Computed values

| Crystal | Space group | Case | Functional | Remark | Volume [Å³ per atom] | lab value |
|---|---|---|---|---|---|---|
| h-WO3 | P6/mmm | at p = 20 GPa | SevenNet-0 (machine-learned potential) | - | 14.2 | WO3 (P6/mmm) at ambient pressure: volume = 14.99 Å³/atom (diffraction) |
| Sb2Se2Te | R-3m | - | DFT-LDA | - | 27.3 | Sb2Se2Te (R3m): volume = 28.79 Å³/atom (diffraction) |
| Nb-Cu compound NbCu2 | Fd-3m | - | PET-OMat-S (machine-learned potential) | - | 13.9 | - |
| Mn-Fe-Ni compound Mn7FeNi8 | Fmmm | uniaxial strain ε = +1% along [100] | PET-OMat-S (machine-learned potential) | doubtful | 12.3 | - |
| CaF2-type PtAl2 | - | - | GGA-PBEsol | - | 17.1 | volume = 17.20 Å³/atom (diffraction) |
| gadolinium manganese gallium sulfide Gd3MnGaS7 | P6_3 | - | PBE+U | - | 21.4 | - |
| niobium sulfide NbS2 | P-3m1 | - | PBE+D3(BJ) | - | 18.2 | - |
| ordered Hf0.5Ti0.5Si0.75Ge0.25 | Pm | - | PET-MAD-S 1.6 (machine-learned potential) | - | 16.2 | - |
| barium strontium titanium oxide BaSr2Ti3O9 | P-3m1 | under biaxial strain of +1.5% in the (0001) plane | SevenNet-l3i5 (machine-learned potential) | - | 12.8 | - |
| W-Al compound WAl4 | Cm | under biaxial strain of -1% in the (010) plane | PET-OMat-S (machine-learned potential) | - | 15.9 | - |
| MgPtO2 | R-3m | +3% uniaxial strain along [11-20] | GGA-PBE | - | 11.8 | - |
| Hf4CN2 | Cmme | - | SevenNet-0 (machine-learned potential) | - | 13.8 | - |
| platinum sulfide PtS2 | P-3m1 | - | optB88-vdW | doubtful: it relaxed to a cell whose proportions differ from the given one's by over 8% | 19.2 | volume = 18.26 Å³/atom (diffraction) |
| strontium lead titanium oxide SrPbTi2O6 | P4/mmm | 33% unlike-species pairs, P4/mmm ordering | GGA-PBEsol | doubtful: the cell's symmetry or starting geometry may have kept it from a lower structure | 12.0 | - |
| ScB3N4 | Cm | - | GGA-PBEsol | - | 8.5 | - |
| In2PAs | P3m1 | - | GGA-PBEsol | - | 26.8 | - |